compound	space group	case	method	calculated E_g [eV]	experimental value
MgZn3S3Se	P3m1, #156	lattice parameters set to CdZn3S3Se values	HSE06 hybrid DFT	2.68	-
B1 NaCl	-	-	r2SCAN meta-GGA	6.07	band gap = 8.97 eV
antifluorite Li2O	-	under biaxial strain of -3% in the (110) plane	DD-r2SCANH	8.59	unstrained Li2O (Fm-3m): band gap = 8.0 eV
MgNiIn	I4mm, #107	-	HSE06 hybrid DFT	0.00	-
SrAgLiGe2	I-4m2, #119	-	r2SCAN+SOC	0.00	-
AlB2N2P	I-4m2, #119	-	vdW-DF2	1.79	-
KMgBiBr6	P312	-	HSE06 hybrid DFT	4.31	-
Nb4AlC2P	P-6m2, #187	-	DFT (PBEsol)	0.00	-